compound; space group; case; observed; method; remark; top zone-centre optical mode [cm^-1]
trigonal tellurium; P3₁21; +1.5% biaxial strain in the (10-10) plane, other dimensions held; unstrained Te (P3221): highest zone-centre phonon 142 cm⁻¹ (Raman); SevenNet-0+D3(BJ) (machine-learned potential); "doubtful; without LO-TO splitting"; 105
Hf₂CaSnO₆; Amm2; -; -; PBE; without LO-TO splitting; 759
PtPd₂Co₂Fe₅; Amm2; -; -; SevenNet-0 (machine-learned potential); without LO-TO splitting; 303
VSc₆Te₂; P-62m; -; -; MACE-MPA-0 (machine-learned potential); without LO-TO splitting; 187
PbMgSe2; P3m1; -; -; PBE; without LO-TO splitting; 254
ordered In₀.₅Ga₀.₅N; P3m1; -; -; PET-OMAD-S (machine-learned potential); without LO-TO splitting; 640
B2 TiRu; Pm-3m; +0.8% biaxial strain in the (110) plane; -; PBEsol; without LO-TO splitting; 229
Ti2TaMoAl12; P4/mmm; -; -; EAM (force field); "doubtful: it relaxed to a cell whose proportions differ from the given one's by over 8%; without LO-TO splitting"; 285
CoAgAl2; P4/mmm; +1% uniaxial strain along [001]; -; r2SCAN; without LO-TO splitting; 358
alpha-aluminium hydride; -; at 3 GPa; -; PET-MAD-S 1.6+D3(BJ) (machine-learned potential); without LO-TO splitting; 2117
W6PtAg; Pm-3; -; -; EAM (force field); without LO-TO splitting; 278
PbCoNb; F-43m; -; -; PBEsol; without LO-TO splitting; 243
AlInO₃; R3m; -0.75% biaxial strain in the (10-10) plane; -; PBE; without LO-TO splitting; 642
sulvanite-type copper vanadium telluride; P-43m; -; -; WC; without LO-TO splitting; 289
In₂SrP₂; P6₃/mmc; -; -; PET-MAD-S 1.6 (machine-learned potential); without LO-TO splitting; 283
AlIn₂Sc₃N₆; P3m1; -; -; PET-OMAD-S (machine-learned potential); without LO-TO splitting; 652
WMoSe4; Pmmn; -; -; PBE+D3(BJ); without LO-TO splitting; 339
indium(II) sulfide; I4/mcm; -; InS (Pnnm): highest zone-centre phonon 317.6 cm⁻¹ (single crystal, 300 K, Raman scattering); LDA; without LO-TO splitting; 335
Nb₂TaZr₂N₅; R3m; -; -; PET-MAD-S 1.6 (machine-learned potential); without LO-TO splitting; 568
GaIn₃Se₃S; P3m1; -1.2% biaxial strain in the (0001) plane; -; PBE+D3(BJ); without LO-TO splitting; 282
rock-salt gallium(III) nitride; Fm-3m; -4.5% biaxial strain in the (001) plane, other dimensions held; unstrained GaN (F-43m): highest zone-centre phonon 552 cm⁻¹; PBE; without LO-TO splitting; 399
WSnO₅; Pmc2₁; +2% uniaxial strain along [001], other dimensions held; -; PBEsol; without LO-TO splitting; 1016
A15 Mo3Os; Pm-3n; -; -; PBEsol; without LO-TO splitting; 289
hexagonal tripotassium bismuthide; P6₃/mmc; on the lattice of K3Sb; -; CHGNet 0.3.0+D3(BJ) (machine-learned potential); without LO-TO splitting; 122
ordered Mg₀.₅Zn₀.₅Cl₂; C2/m; -; -; PBEsol+D3; without LO-TO splitting; 343
ZnHgSeTe; Pmm2; -; -; Stillinger-Weber (force field); without LO-TO splitting; 302
In₂KCl₃; Immm; -; -; SevenNet-l3i5 (machine-learned potential); without LO-TO splitting; 117
MnFe6Pt; P4/mmm; -; -; MACE-MPA-0 (machine-learned potential); without LO-TO splitting; 211
Sc₃BSn; Pm-3m; +2% uniaxial strain along [111], other dimensions held; -; LDA; without LO-TO splitting; 473
TaZrBaNaO₆; F-43m; -; -; LDA; without LO-TO splitting; 894
NiPtMo₆; P4/mmm; -; -; SevenNet-0 (machine-learned potential); "doubtful: it relaxed to a cell whose proportions differ from the given one's by over 8%; without LO-TO splitting"; 201
tetradymite-type Sb₂SeTe₂; R-3m; +0.8% biaxial strain in the (0001) plane; unstrained Sb2SeTe2 (rhombohedral tetradymite-type, R-3m): highest zone-centre phonon 168 cm⁻¹ (300 K, polarised micro-Raman); PET-OMAD-S+D3(BJ) (machine-learned potential); without LO-TO splitting; 173